DFT results

MgSc2PbO6 (Imm2) by DFT-r2SCAN → volume per atom 12.3 Å3/atom
FeNbSe4 (iron niobium selenide) (P2/m), at 3 GPa by rev-vdW-DF2 → volume per atom 19.0 Å3/atom
Hf2TaNbC4 (hafnium tantalum niobium carbide) (C2/m), under biaxial strain of -1.5% in the (001) plane by DFT-r2SCAN → volume per atom 11.5 Å3/atom
YInN2 (yttrium indium nitride) (P4/mmm) by DFT-PBEsol → volume per atom 13.6 Å3/atom
TiAl5 intermetallic (P-3m1) by DFT (LDA) → volume per atom 15.8 Å3/atom
Sn3GeSi2N8 (Pm), under biaxial strain of +2.4% in the (001) plane by MACE-MPA-0 (machine-learned potential) → volume per atom 14.2 Å3/atom
Co3Ni2Si10 (cobalt nickel silicide) (C2/m), +1% uniaxial deformation along [010] by DFT-PBE → volume per atom 13.0 Å3/atom
Mn2AlB2 MAB phase by DFT-PBE → volume per atom 9.1 Å3/atom [lab value: volume 9.35 Å³/atom (diffraction)]
VTi2GeSi5 (I4mm) by PET-OMat-S (machine-learned potential) → volume per atom 14.2 Å3/atom
HgGa2As2 (mercury gallium arsenide) (Cmmm) by DFT-r2SCAN → volume per atom 20.8 Å3/atom
ordered Mg0.5Zn0.5F2 (Cmmm) by PBE+D3 → volume per atom 11.8 Å3/atom
TiTaC2 (titanium tantalum carbide) (P4/mmm) by PET-OMAD-S (machine-learned potential) → volume per atom 10.4 Å3/atom
InGa3Se3S (P3m1), at 3 GPa by rev-vdW-DF2 → volume per atom 23.3 Å3/atom
Ti2Ga (P63/mmc), +2% uniaxial strain along [11-20] by DFT-PBE → volume per atom 16.3 Å3/atom [lab value: unstrained Ti2Ga (P63/mmc): volume 16.15 Å³/atom (diffraction)]
KLaZr2O6 (potassium lanthanum zirconium oxide) (P4/mmm) by SevenNet-l3i5 (machine-learned potential) → volume per atom 14.6 Å3/atom
In2GaN3 (I-4m2) by DFT-PBEsol → volume per atom 14.0 Å3/atom
ordered W0.375Mo0.625N (P-6m2), at 5 GPa by DFT-r2SCAN → volume per atom 10.0 Å3/atom
SrSeO3 (P21/m) by DFT-PBEsol → volume per atom 15.0 Å3/atom [lab value: volume 15.29 Å³/atom (295 K, diffraction)]
NbReSTe3 (P3m1) by vdW-DF-cx → volume per atom 23.7 Å3/atom
MoPt2Si3 (molybdenum platinum silicide) (Pmc21), +3% uniaxial deformation along [100] by DFT-PBEsol → volume per atom 14.7 Å3/atom [lab value: unstrained MoPt2Si3 (Pmc21): volume 14.57 Å³/atom (293 K, diffraction)]
ReO3-type MoO3 (Pm-3m) by DFT-PBEsol → volume per atom 13.6 Å3/atom [lab value: MoO3 (Pnma): volume 12.69 Å³/atom (diffraction)]
NbTi2O6 (niobium titanium oxide) (P-3m1) by DFT-PBE → volume per atom 9.8 Å3/atom
LiCuB2C2 (Imm2) by DFT-PBEsol → volume per atom 8.0 Å3/atom
Cd4S3Se (P3m1) by Stillinger-Weber (force field) → volume per atom 25.5 Å3/atom